First-principles data

Compound	Symmetry	System	Theory	Calculated band gap [eV]	measured
Au2Cu2TiS4	No. 121	in the Ag2Cu2TiS4 lattice	hybrid DFT (HSE06)	1.83	-
HgInPSe	No. 160	-	hybrid DFT (HSE06)	0.62	-
Pd3CuAg2O6	No. 10	-	hybrid DFT (HSE06)	0.00	-
monoclinic In2Ge2O7	-	shear strain of +2.4% between the [100] and [010] directions	DD-RSH-CAM	5.64	unstrained In2Ge2O7 (C2/m): band gap = 4.43 eV
CuBiW2O8	No. 1	biaxial ε_∥ = +1%, (001) plane	hybrid DFT (HSE06)	2.33	unstrained CuBiW2O8 (P1): band gap = 1.97 eV (powder, band-edge photoluminescence)
ordered CsCuTe0.75Se0.25	No. 8	-	GW (G₀W₀@PBEsol)	2.44	-
KGaGeSe2S2	No. 5	-	HISS	3.96	-
CuGaAl	No. 129	-	optB86b-vdW	0.00	-
ordered W0.25Mo0.75Te2	No. 44	-	GW (G₀W₀@r2SCAN)	1.14	-
HfW3Se7Te	No. 156	-	HSE06+D3(BJ)	0.00	-
NbRu4Zn2Ge	P4/mmm	-	PBEsol+SOC	0.00	-
HfTa3CN3	Amm2	-	TM	0.00	-